Crystal & Space group & System & Method & Remark & Result & measured \\
\hline
anti-CdCl2-type Cs$_2$O & R$\bar{3}$m & - & HSEsol & - & calculated direct band gap 2.492 eV & smallest direct gap 2.2 eV (powder, 4.2 K, optical absorption) \\
(010) monoclinic LiNaS$_2$ surface & C2/m & 4.6 Å thick & GGA-PBE & - & ionisation energy 5.19 eV & - \\
orthorhombic PtCo & Pmma & - & MEAM (force field) & - & G$_{Hill}$ 75.75 GPa; VRH Young's modulus 204.3 GPa; ν (Hill average) 0.348; longitudinal sound velocity v$_l$ (polycrystalline) 4.569 km/s; polycrystalline transverse sound velocity 2.203 km/s; Debye temperature (elastic) 309.6 K & PtCo (phase not stated): Young's modulus 196.13 GPa (tempered after quenching, partly ordered) \\
(0001) trigonal Al$_3$Cu$_2$ surface & P$\bar{3}$m1 & 15.0 Å thick & GGA-PBE & doubtful & density of states within about 0.2 eV of the Fermi energy 0.309 states/eV per atom & - \\